How well do first-principles methods describe Li2Ba3V2O7Cl4 (C2/m)?

### Volume
| source | value | notes |
|---|---|---|
| r²SCAN | 18.62 Å³/atom | calculated |
| lab | 18.55 Å³/atom | 293 K, diffraction |